First-principles data

SnZnTeSe in R3m; GGA-PBE; G_Hill 18.23 GPa; Young's modulus (Voigt–Reuss–Hill average) 46.22 GPa; ν_H 0.268; longitudinal wave velocity of the polycrystalline aggregate 3.228 km s⁻¹; polycrystalline transverse sound velocity 1.817 km s⁻¹
Mg3ZnO4 in Pm-3m; GGA-PBE; G_Hill 114.7 GPa; Young's modulus (Voigt–Reuss–Hill average) 278.5 GPa; relative total energy (C2/m phase taken as zero) -0.68 meV atom⁻¹
HgTe in P3221; PBE+D3(BJ); G_Hill 15.13 GPa; Young's modulus (Voigt–Reuss–Hill average) 38.76 GPa; C11 46.74 GPa; C12 14.27 GPa; C13 23.73 GPa; vs observed: HgTe (F-43m): shear modulus = 14.7 GPa, Young's modulus = 39.4 GPa (290 K, Hill average from single-crystal stiffnesses)
In3Al3P3Sb2As in Amm2; PET-MAD-S 1.6 (machine-learned potential); G_Hill 31.58 GPa; Young's modulus (Voigt–Reuss–Hill average) 80.44 GPa; highest Gamma-point phonon wavenumber of the calculated cell 412.3 1/cm; ΔE vs. Pmm2 order -7.194 meV atom⁻¹; ν_H 0.274; hardness (Vickers, empirical estimate) 4.768 GPa
MnFe2Pt in P3m1; SevenNet-0 (machine-learned potential); G_Hill 51.46 GPa; Young's modulus (Voigt–Reuss–Hill average) 138.3 GPa; C11 235.2 GPa; C12 135.1 GPa; C13 67.51 GPa; C33 322.1 GPa
Sn2GeSiO8 in Cmm2; rigid-ion Morse (force field); G_Hill 136.5 GPa; Young's modulus (Voigt–Reuss–Hill average) 346.0 GPa
Cd5SeTe4 in I-4; PET-OMat-S+D3(BJ) (machine-learned potential); G_Hill 12.25 GPa; Young's modulus (Voigt–Reuss–Hill average) 33.46 GPa; C11 54.82 GPa; C12 32.84 GPa; C13 36.97 GPa; C33 50.60 GPa
ZnHfO3 in Cm; SevenNet-l3i5 (machine-learned potential); G_Hill 42.34 GPa; Young's modulus (Voigt–Reuss–Hill average) 109.9 GPa; ν_H 0.298; longitudinal wave velocity of the polycrystalline aggregate 4.329 km s⁻¹; polycrystalline transverse sound velocity 2.323 km s⁻¹; Θ_D (elastic) 334.1 K